Calculated properties

Calculations on the (100) face of GaIn<sub>4</sub>As<sub>5</sub> in Imm2 (8.6 Å thin film) with r2SCAN yield an electron affinity of 3.92 eV. With PBE, we obtain for the (110) face of zinc-blende SiGe (d<sub>slab</sub> = 5.9 Å, hydrogen termination) a surface energy relative to the bulk and H2 molecules of 0.225 J/m². Calculations on a (110) thin film of Ni<sub>2</sub>Pt (roughly 8 Å in thickness, corresponding to a {100} face of the cubic parent) with PBEsol yield a density of states within about 0.2 eV of the Fermi level of 1.714 states/eV per atom, a spin polarisation near the Fermi level of -63.27 % and a largest spin moment on one atom of 0.712 μB. With PBE, we obtain for the (11-20) surface of In2BAs3 in P3m1 (8.0 Å film) (remark: doubtful: it includes the strain energy of another functional's geometry) a surface energy of 0.08 J/m2. Experimentally, the (111) surface of W (Im-3m) has a work function of 4.38 eV (single crystal, (111) face, from Richardson plot, thermionic emission). Calculations on the (111) face of bcc tungsten (6.4 Å thin film) with PBEsol yield a work function of 4.17 eV. Calculations on ruthenium on the cobalt site (Ru<sub>Co</sub>) in NiCoFe<sub>2</sub> in Pmmm (12.5% Ru doping) with PBEsol yield a lattice constant a of 2.477 Å, a lattice constant b of 3.500 Å, a lattice constant c of 4.977 Å, a mean distance from the doped site to its 12 nearest neighbours of 2.505 Å and a change in volume per atom of 0.167 %. With PBEsol, we obtain for AlRu<sub>2</sub>Ta in P4/mmm (remark: doubtful: the average over energy may be far from the value at the Fermi level itself, and can even change the other way) a density of states within about 0.4 eV of the Fermi level of 0.242 states/eV per atom. With PBEsol, we obtain for a neutral indium-on-gallium antisite (In<sub>Ga</sub>) in GaInO<sub>3</sub> in R3c (40-atom supercell, referenced to the pure elements) a formation energy of 1.02 eV. Calculations on the (100) face of orthorhombic magnesium silicon nitride (8.0 Å thin film) with SevenNet-l3i5 (machine-learned potential) yield a surface energy of 1.89 J/m2. With PBE+D3(BJ), we obtain for aluminum on the silicon site (Al<sub>Si</sub>) in orthorhombic silicon disulfide in Ibam (on 1 of 16 sublattice sites) a substitution energy of 0.35 eV. In the lab, GaP (P63mc) shows a band gap of 2.19 eV (nanostructure, film, 10 K, photoluminescence excitation). Calculations on the (10-10) surface of wurtzite GaP in P63mc (10.0 Å film) with PBE0@PBE yield a theoretical smallest direct gap of 2.911 eV. Calculations on a two-dimensional (2D) nanosheet of boron arsenide (BAs) in P6<sub>3</sub>/mmc (thickness 1 layer) with LDA yield a cleavage energy of 0.17 J/m2. Calculations on the (10-10) face of PbGaY in P-62m (6.6 Å thin film) with LDA (remark: doubtful: it includes the strain energy of another functional's geometry) yield a surface energy of 1.00 J/m2. Calculations on monoclinic In$_2$AlGaP$_2$As$_2$ in Pm, No. 6 with PBEsol yield a bulk modulus of 68 GPa. Calculations on the (10-10) face of CuAl in R-3m (5.6 Å thin film) with PET-MAD-S 1.6 (machine-learned potential) yield a surface energy of 1.28 J/m2. Calculations on the neutral copper vacancy (V<sub>Cu</sub>) in Sn<sub>2</sub>CuAgNi<sub>4</sub> in R-3m (simulation box of 32 atoms) with PBEsol yield a density of states within about 0.4 eV of the Fermi level of 0.550 states/eV per atom. Calculations on the (010) face of Mo<sub>5</sub>Nb in Cmmm (8.9 Å thin film) with PBE yield a work function of 4.53 eV. Calculations on the (100) face of platinum dibismuthide (PtBi<sub>2</sub>) in I4/mmm (5.1 Å thin film) with PBEsol yield a mean distance to the nearest neighbour of 2.854 Å, a distance between the film's outermost nuclei of 2.994 Å and a shortest distance between two atoms of 2.802 Å. Calculations on silicon on the aluminum site (Si<sub>Al</sub>) (site 2 of 2) in Al<sub>2</sub>Ga<sub>6</sub>TeSe<sub>7</sub> in P3m1 (25% Si doping) with PBE+rVV10L (remark: doubtful) yield a net spin moment of the cell of 0.182 μB and a largest spin moment on one atom of 0.021 μB. With r2SCAN, we obtain for a neutral Se-on-Te antisite (next to 3 Mo) in TiMoSe2Te2 in P3m1 (24-atom cell) a density of states within about 0.4 eV of the Fermi level of 0.294 states/eV per atom. In the lab, bulk SiO2 (amorphous) shows a band gap of 8.9 eV (approximate). With LDA, we obtain for the (001) face of alpha-cristobalite silicon dioxide in P4<sub>1</sub>2<sub>1</sub>2 (8.6 Å thin film) a theoretical band gap of 3.63 eV. With PBE, we obtain for Al<sub>4</sub>InP<sub>3</sub>As<sub>2</sub> in R3m a lowest optical phonon at the zone centre (negative if imaginary) of 48.13 cm⁻¹. Experimentally, MgTe (P63mc) has a band gap of 3.49 eV (β, wurtzite, direct). Calculations on wurtzite magnesium telluride with r2SCAN+D4 yield a theoretical band gap of 3.16 eV. With r2SCAN, we obtain for the neutral nitrogen vacancy (V<sub>N</sub>) (next to 2 Hf, 2 Ti and 2 Zr) in Ti<sub>2</sub>Zr<sub>3</sub>HfN<sub>6</sub> in Cm (36-atom supercell, referenced to the pure elements) (remark: doubtful: it includes the strain energy of another functional's geometry) a formation energy of 3.35 eV.